| Compound | Symmetry | Case | Method | Remark | Mean atomic volume [Å^3/atom] | expt. |
|---|---|---|---|---|---|---|
| Al6P2AsSb3 | P3m1 | - | HISS | - | 24.9 | - |
| IBr | P21/c | at 4 GPa | rVV10 | - | 31.0 | - |
| Zr2Si2SeS | P4mm | - | DFT (r2SCAN) | - | 18.1 | - |
| Fe2CrCSn | P4/mmm | -3% uniaxial strain along [001] | hybrid DFT (HSE06) | doubtful | 13.9 | - |
| MoPbO4 | P213 | - | hybrid DFT (HSE06) | - | 17.6 | MoPbO4 (I41/a): volume 14.88 Å³/atom (diffraction) |
| Sb2Se2Te | R3m | -2% uniaxial strain along [0001] | rVV10 | - | 29.8 | unstrained Sb2Se2Te (R3m): volume 28.79 Å³/atom (diffraction) |
| Pb6S3Se2Te | P3m1 | - | DFT-PBEsol | - | 34.3 | - |
| Ca2AsI | R3m | - | DFT-PBEsol | - | 30.4 | Ca2AsI (R-3m): volume 31.10 Å³/atom (diffraction) |